Computed values

WTi (Cmmm, No. 65), -1% biaxial strain in the (001) plane
functional: GGA-PBEsol
remark: without LO-TO splitting
highest Γ-point phonon frequency: 243 cm-1

moly disulfide, sheet, +1.6% uniaxial strain in its plane, at right angles to a shortest lattice vector
functional: GGA-PBE
remark: without LO-TO splitting
highest Γ-point phonon frequency: 456 cm-1

CdHgCu4Si2Se8 (Pm)
functional: PET-OMat-S+D3(BJ) (machine-learned potential)
remark: without LO-TO splitting
highest Γ-point phonon frequency: 408 cm-1

zinc-blende tantalum(IV) carbide, +6.75% shear strain between [001] and [110]
functional: PET-MAD-S 1.6 (machine-learned potential)
remark: without LO-TO splitting
highest Γ-point phonon frequency: 649 cm-1

Zr$_2$ScKO$_6$ (Pmm2, No. 25)
functional: MACE-MPA-0 (machine-learned potential)
remark: without LO-TO splitting
highest Γ-point phonon frequency: 734 cm-1

LaBiGa2O6 (P4/mmm)
functional: SevenNet-l3i5 (machine-learned potential)
remark: without LO-TO splitting
highest Γ-point phonon frequency: 683 cm-1

Al$_2$InN$_3$ (P3m1, No. 156), +3% uniaxial strain along [11-20]
functional: PET-OMat-S (machine-learned potential)
remark: without LO-TO splitting
highest Γ-point phonon frequency: 758 cm-1

Co$_2$Zr (Fd$\bar{3}$m, No. 227)
functional: SevenNet-0 (machine-learned potential)
remark: without LO-TO splitting
highest Γ-point phonon frequency: 236 cm-1

In$_3$BN$_4$ (P3m1, No. 156)
functional: LDA
remark: without LO-TO splitting
highest Γ-point phonon frequency: 1177 cm-1

titanium orthosilicate (Cmmm, No. 65)
functional: GGA-PBEsol
remark: without LO-TO splitting
highest Γ-point phonon frequency: 851 cm-1

ordered Sn$_{0.25}$Si$_{0.75}$ (P$\bar{4}$m2, No. 115), -1% biaxial strain in the (110) plane
functional: SevenNet-0 (machine-learned potential)
remark: without LO-TO splitting
highest Γ-point phonon frequency: 419 cm-1

SiGe (P3m1), +3.6% uniaxial strain along [11-20], other dimensions held
functional: Tersoff (force field)
remark: without LO-TO splitting
highest Γ-point phonon frequency: 487 cm-1
observed: Si0.5Ge0.5 (diamond-type random alloy, Fd-3m): highest zone-centre phonon 490 cm⁻¹ (film, 300 K, Raman scattering)

PtMnSb (F$\bar{4}$3m, No. 216)
functional: GGA-PBE
remark: without LO-TO splitting
highest Γ-point phonon frequency: 164 cm-1

B2 nickel monoaluminide (Pm$\bar{3}$m, No. 221)
functional: EAM (force field)
remark: without LO-TO splitting
highest Γ-point phonon frequency: 323 cm-1

NbSc$_2$BaO$_6$ (R32, No. 155)
functional: MACE-MPA-0 (machine-learned potential)
remark: without LO-TO splitting
highest Γ-point phonon frequency: 735 cm-1

hcp cobalt metal (P6$_3$/mmc, No. 194)
functional: EAM (force field)
remark: without LO-TO splitting
highest Γ-point phonon frequency: 360 cm-1